crystal, symmetry, case, method, calculated band gap [eV], experimental value
Cu3 Fe6 Pd1 Ru2, No. 123, lattice fixed to that of Fe₆Cu₃PdNi₂, r²SCAN, 0.00, -
Cl6 In1 Na3, No. 146, P = 1 GPa, HSE06, 5.19, -
Ga1 N1 O1 Zn1, No. 29, -, HSE06, 2.67, -
La5TiSe4, I4/m, -, rMS-RPBEl, 0.00, -
Li2 Mo1 S4, No. 121, -, rev-vdW-DF2, 1.28, -
C6 N6 O3, No. 4, -, r2SCAN-L, 2.74, -
Al1 Fe2 Ge1, No. 42, spin polarisation off, BEEF-vdW, 0.00, -
Al3 As1 In1 Sb3, No. 156, "under biaxial strain of +2% in the (11-20) plane, other dimensions fixed", HSE06, 0.23, -
C₄H₁₀Cl₂N₁₀Zn, No. 15, P = 8 GPa, HISS, 6.32, -
Ag2 As1 Cs2 P1 Rb2, No. 6, -, PBEsol, 1.00, -
Au1 Ni1 Sn1, No. 189, "under biaxial strain of +1.6% in the (11-20) plane, other dimensions fixed", HSE06, 0.00, -
Al1 As1 Ga1 N1, No. 25, "Pmm2-ordered, unlike-pair fraction 44%", MS0, 0.00, -
Pt2 S2 Se4 Ta1, No. 156, -, LDA, 0.00, -
Ba5 O14 Sr1 Ti4, No. 38, P = 1.5 GPa, PBEsol+U, 2.25, -
S1 Se1 V1, No. 6, ferromagnetic, HSE06+D3(BJ), 0.00, -
C1 Mn2, No. 58, uniaxial strain ∥ [010]: -0.8%, PBEsol, 0.00, -
La4GePTe2, Imma, Imma order with 62% unlike pairs, SOGGA, 0.00, -
O8 Ti3 W1, No. 71, "(001) biaxial strain, ε = -2.4%", PBEsol, 0.00, -
Ge5 S1 Te4, No. 12, -, HSE06, 0.50, -
V6CuTeSe, P-6, on the lattice of Ti6CuTeSe, HSE06, 0.00, -
Ga2 In3 N5, No. 119, -, optPBE-vdW, 0.00, -
Al4 Co3 Fe1, No. 123, -, r²SCAN, 0.00, -
Ga1 Y3 Zn2, No. 164, "under biaxial strain of +2.4% in the (0001) plane, other dimensions fixed", LDA, 0.00, -
Hf3ZrO8, Amm2, +1% biaxial strain in the (001) plane, GW (G0W0 from HSE06), 6.40, -
Mg2 Mo1 O5, No. 63, -, DD-r2SCANH, 3.72, -
MnPd8, I4/mmm, spins alternating (001) planes, PBEsol, 0.00, -
Ag1 Al1 O8 Se2, No. 12, P = 6 GPa, TPSS, 1.97, -
X2 phase Y₂SiO₅, -, "(001) biaxial strain, ε = -2%", r2SCANh, 6.40, unstrained Y2SiO5 (C2/c): optical gap = 6.69 eV (8 K)
As1 C2 V4 Zn1, No. 187, -, r²SCAN, 0.00, -
ZnMgSe2, Cm, Cm order, r2SCAN0, 3.87, -
O10 P2 Ta1 V1, No. 99, P = 4 GPa, PBEsol, 1.37, -
O6 Sc1 Y3, No. 148, "(10-10) biaxial strain, ε = +2.25%", DD-r2SCANH, 6.92, -